Computed values

## Sn2AgAu (P-3m1, no. 164), on the lattice of AuInSn2
vdW-DF-cx results
density of electronic states g(E) within roughly 0.2 eV on either side of the Fermi level: 0.438 states/eV per atom
average electron speed at the Fermi level: 9.114 10⁵ m/s

## AlBAsSb (R3m, no. 160), +1.5% biaxial strain in the (0001) plane
PW91 results
density of electronic states g(E) within roughly 0.2 eV on either side of the Fermi level: 0.131 states/eV per atom

## AgBeSb (P63mc)
LAK results
density of electronic states g(E) within roughly 0.2 eV on either side of the Fermi level: 0.056 states/eV per atom

## Al4NSb3 (Cmmm, no. 65)
GGA-PBEsol results
remark: doubtful: it relaxed to a cell whose proportions differ from the given one's by over 8%
density of electronic states g(E) within roughly 0.2 eV on either side of the Fermi level: 0.423 states/eV per atom

## Ni3Pd (C2/m, no. 12)
PW91 results
density of electronic states g(E) within roughly 0.2 eV on either side of the Fermi level: 1.645 states/eV per atom
electron spin polarization in an energy window around E_F: -78.35 %
maximum local spin moment: 0.761 μB

## ZnMg (R-3m, no. 166), at 5 GPa
r²SCAN+D3(BJ) results
density of electronic states g(E) within roughly 0.2 eV on either side of the Fermi level: 0.332 states/eV per atom
average electron speed at the Fermi level: 12.40 10⁵ m/s

## CdCu2SiO4 (P-3m1, no. 164)
GGA-PBEsol results
density of electronic states g(E) within roughly 0.2 eV on either side of the Fermi level: 0.416 states/eV per atom

## Ru2Al2WTi (Imm2, no. 44)
r²SCAN results
density of electronic states g(E) within roughly 0.2 eV on either side of the Fermi level: 1.126 states/eV per atom

## InHf3N4 (Pm-3m, no. 221)
LDA results
density of electronic states g(E) within roughly 0.2 eV on either side of the Fermi level: 0.273 states/eV per atom

## Pd2BaP2 (P4/mmm, no. 123)
LAK results
density of electronic states g(E) within roughly 0.2 eV on either side of the Fermi level: 0.189 states/eV per atom

## dihafnium sulfide (Hf2S) (P63/mmc, no. 194), -2.4% biaxial strain in the (0001) plane
GGA-PBE results
density of electronic states g(E) within roughly 0.2 eV on either side of the Fermi level: 0.474 states/eV per atom
elastic strain energy: 16.75 meV atom⁻¹
average in-plane stress (σ_xx + σ_yy)/2 (tensile > 0): -5.812 GPa

## Co3Pt2Fe2 (I4/mmm, no. 139), +3% biaxial strain in the (100) plane
GGA-PBE results
density of electronic states g(E) within roughly 0.2 eV on either side of the Fermi level: 1.074 states/eV per atom
electron spin polarization in an energy window around E_F: -67.02 %
maximum local spin moment: 2.823 μB
average in-plane stress (σ_xx + σ_yy)/2 (tensile > 0): 10.18 GPa

## Ag3Sb (Pm-3m), at 10 GPa
GGA-PBEsol results
density of electronic states g(E) within roughly 0.2 eV on either side of the Fermi level: 0.273 states/eV per atom

## Sb (Im-3m)
LDA results
density of electronic states g(E) within roughly 0.2 eV on either side of the Fermi level: 0.629 states/eV per atom
average electron speed at the Fermi level: 13.98 10⁵ m/s
Hill shear modulus: 23.29 GPa
VRH-averaged elastic modulus E: 62.85 GPa
polycrystalline Poisson's ratio ν (Hill average): 0.349
polycrystalline longitudinal elastic wave velocity v_l: 3.595 km/s
lab value: Sb (R-3m): shear modulus 20.4 GPa, Young's modulus 78 GPa (293 K); Sb (rhombohedral, R-3m): Poisson's ratio 0.33 (polycrystal, derived from measured elastic moduli); Sb (α-As type, R-3m): longitudinal speed of sound 3140 m/s

## SnAs2Se2Te2, 2D sheet, on the lattice of SnSb2Se2Te2
rVV10 results
remark: doubtful
density of electronic states g(E) within roughly 0.2 eV on either side of the Fermi level: 0.105 states/eV per atom

## NbTiPb2O6 (P4/mmm, no. 123), at 2.5 GPa
r²SCAN+rVV10 results
density of electronic states g(E) within roughly 0.2 eV on either side of the Fermi level: 0.229 states/eV per atom

## GaCoCu2 (Fm-3m, no. 225)
GGA-PBEsol results
density of electronic states g(E) within roughly 0.2 eV on either side of the Fermi level: 0.749 states/eV per atom
average electron speed at the Fermi level: 3.870 10⁵ m/s
electron spin polarization in an energy window around E_F: -34.79 %
maximum local spin moment: 0.650 μB

## gamma-TiH (P42/mmc), -2.4% biaxial strain in the (001) plane
r²SCAN results
remark: doubtful: the k-mesh, or the interpolation on it, may be too coarse
density of electronic states g(E) within roughly 0.2 eV on either side of the Fermi level: 0.483 states/eV per atom

## Fe2CoPtB4 (Pm), on the lattice of Fe2CoNiB4
GGA-PBEsol results
density of electronic states g(E) within roughly 0.2 eV on either side of the Fermi level: 0.484 states/eV per atom
electron spin polarization in an energy window around E_F: -43.88 %
maximum local spin moment: 0.837 μB

## Cu4RbTe3 (P4/mmm, no. 123)
GGA-PBEsol results
density of electronic states g(E) within roughly 0.2 eV on either side of the Fermi level: 0.307 states/eV per atom

## ScCu2N2I (I-4m2, no. 119)
GGA-PBEsol results
density of electronic states g(E) within roughly 0.2 eV on either side of the Fermi level: 0.323 states/eV per atom

## Fe2ScLiO4 (P4/mmm, no. 123)
GGA-PBE results
density of electronic states g(E) within roughly 0.2 eV on either side of the Fermi level: 0.454 states/eV per atom
electron spin polarization in an energy window around E_F: -58.79 %
maximum local spin moment: 2.617 μB

## ZnCdCu2O4 (Pm, no. 6)
GGA-PBEsol results
density of electronic states g(E) within roughly 0.2 eV on either side of the Fermi level: 0.759 states/eV per atom

## NiPdCoFe3 (Amm2, no. 38)
GGA-PBEsol results
density of electronic states g(E) within roughly 0.2 eV on either side of the Fermi level: 0.833 states/eV per atom
electron spin polarization in an energy window around E_F: -62.76 %
maximum local spin moment: 2.787 μB

## Mn2CoSn (F-43m)
GGA-PBE results
density of electronic states g(E) within roughly 0.2 eV on either side of the Fermi level: 1.335 states/eV per atom
average electron speed at the Fermi level: 2.091 10⁵ m/s
electron spin polarization in an energy window around E_F: -57.89 %
maximum local spin moment: 3.139 μB

## Ni3Pd2RuFe2 (Pmm2, no. 25), -0.75% biaxial strain in the (010) plane
GGA-PBE results
density of electronic states g(E) within roughly 0.2 eV on either side of the Fermi level: 1.077 states/eV per atom
electron spin polarization in an energy window around E_F: -9.62 %
maximum local spin moment: 3.032 μB
elastic strain energy: 1.319 meV atom⁻¹
average in-plane stress (σ_xx + σ_yy)/2 (tensile > 0): -1.979 GPa

## NiAs-type BiRh
GGA-PBE results
density of electronic states g(E) within roughly 0.2 eV on either side of the Fermi level: 0.601 states/eV per atom
average electron speed at the Fermi level: 6.399 10⁵ m/s

## Bi4Au (Ccce, no. 68), on the lattice of AuSn4
GGA-PBE results
density of electronic states g(E) within roughly 0.2 eV on either side of the Fermi level: 0.486 states/eV per atom

## WCuKN2 (P-4m2, no. 115)
GGA-PBE results
density of electronic states g(E) within roughly 0.2 eV on either side of the Fermi level: 0.593 states/eV per atom

## hcp cobalt metal (P63/mmc, no. 194)
GGA-PBEsol results
density of electronic states g(E) within roughly 0.2 eV on either side of the Fermi level: 0.839 states/eV per atom
average electron speed at the Fermi level: 3.784 10⁵ m/s
electron spin polarization in an energy window around E_F: -61.18 %
maximum local spin moment: 1.572 μB
lab value: ordered moment 1.71 μB (powder, for Co)

## Au2BaSe2 (I4/mmm, no. 139)
GGA-PBEsol results
remark: doubtful
density of electronic states g(E) within roughly 0.2 eV on either side of the Fermi level: 0.044 states/eV per atom

## CaPd2As2 (I4/mmm)
GGA-PBE results
density of electronic states g(E) within roughly 0.2 eV on either side of the Fermi level: 0.385 states/eV per atom